We ran DFT-LDA on cubic MnMo (No. 221) and found that its elastic tensor component C44 is 89.25 GPa, its VRH Poisson's ratio is 0.395, its polycrystalline longitudinal sound velocity is 6.304 km/s, its transverse acoustic velocity vT in polycrystalline form is 2.629 km/s and its ΘD (elastic) is 380.4 K.
When trigonal Ga3P2As (No. 156) (lattice fixed to that of In3P2As) is calculated with MACE-MPA-0 (machine-learned potential), the elastic tensor component C44 is 25.62 GPa, the VRH Poisson's ratio is -0.021, the polycrystalline longitudinal sound velocity is 3.934 km/s, the transverse acoustic velocity vT in polycrystalline form is 2.809 km/s and the ΘD (elastic) is 299.5 K.
We ran DFT (PBE) on rhombohedral GaInAsSb (No. 160) and found that its elastic tensor component C44 is 23.39 GPa.
When TiPt2Al3 (P-3m1) is calculated with MACE-MPA-0 (machine-learned potential), the elastic tensor component C44 is 47.49 GPa, the VRH Poisson's ratio is 0.369, the polycrystalline longitudinal sound velocity is 4.403 km/s, the transverse acoustic velocity vT in polycrystalline form is 2.003 km/s and the ΘD (elastic) is 269.1 K.
When tetragonal Hf2GeSiO8 (No. 82) is calculated with MACE-MPA-0 (machine-learned potential), the elastic tensor component C44 is 76.54 GPa, the VRH Poisson's ratio is 0.311, the polycrystalline longitudinal sound velocity is 6.669 km/s, the transverse acoustic velocity vT in polycrystalline form is 3.494 km/s and the ΘD (elastic) is 535.5 K.
We ran DFT (PBEsol) on iridium and found that its elastic tensor component C44 is 286.6 GPa, its VRH Poisson's ratio is 0.241, its polycrystalline longitudinal sound velocity is 5.629 km/s, its transverse acoustic velocity vT in polycrystalline form is 3.288 km/s and its ΘD (elastic) is 449.7 K. Measurements on Ir (Fm-3m) find a C44 of 256 GPa (fcc, 298 K), a Poisson's ratio of 0.26, a longitudinal speed of sound of 5380 m/s (fcc, 293 K), a transverse speed of sound of 3.29 km/s (polycrystal) and a Debye temperature of 425 K (fcc, 0 K).
We ran PET-OMAD-S (machine-learned potential) on rhombohedral thallium gallium ditelluride (No. 166) and found that its elastic tensor component C44 is 18.79 GPa, its VRH Poisson's ratio is 0.353, its polycrystalline longitudinal sound velocity is 2.816 km/s, its transverse acoustic velocity vT in polycrystalline form is 1.341 km/s and its ΘD (elastic) is 148.0 K. Measurements on TlGaTe2 (TlSe type, I4/mcm) find a Debye temperature of 155 K.
When cubic NiPt2 (No. 225) is calculated with DFT (PBE), the elastic tensor component C44 is 39.09 GPa and the highest spin magnetic moment among all atomic sites is 0.889 μ_B.
When tetragonal GdRu4Ga8 (No. 139) is calculated with PET-OMat-S (machine-learned potential), the elastic tensor component C44 is 62.15 GPa.
When tetragonal Cd4SSeTe2 (No. 111) is calculated with Stillinger-Weber (force field), the elastic tensor component C44 is 30.50 GPa, the VRH Poisson's ratio is 0.276, the polycrystalline longitudinal sound velocity is 3.812 km/s, the transverse acoustic velocity vT in polycrystalline form is 2.120 km/s and the ΘD (elastic) is 226.4 K.
When Pb3C2Ge (P63mc) is calculated with PET-OMat-S (machine-learned potential), the elastic tensor component C44 is 19.89 GPa.
When Sc4YN5 (R-3m) is calculated with SevenNet-l3i5+D3(BJ) (machine-learned potential), the elastic tensor component C44 is 140.9 GPa, the VRH Poisson's ratio is 0.211, the polycrystalline longitudinal sound velocity is 8.881 km/s, the transverse acoustic velocity vT in polycrystalline form is 5.373 km/s and the ΘD (elastic) is 776.4 K.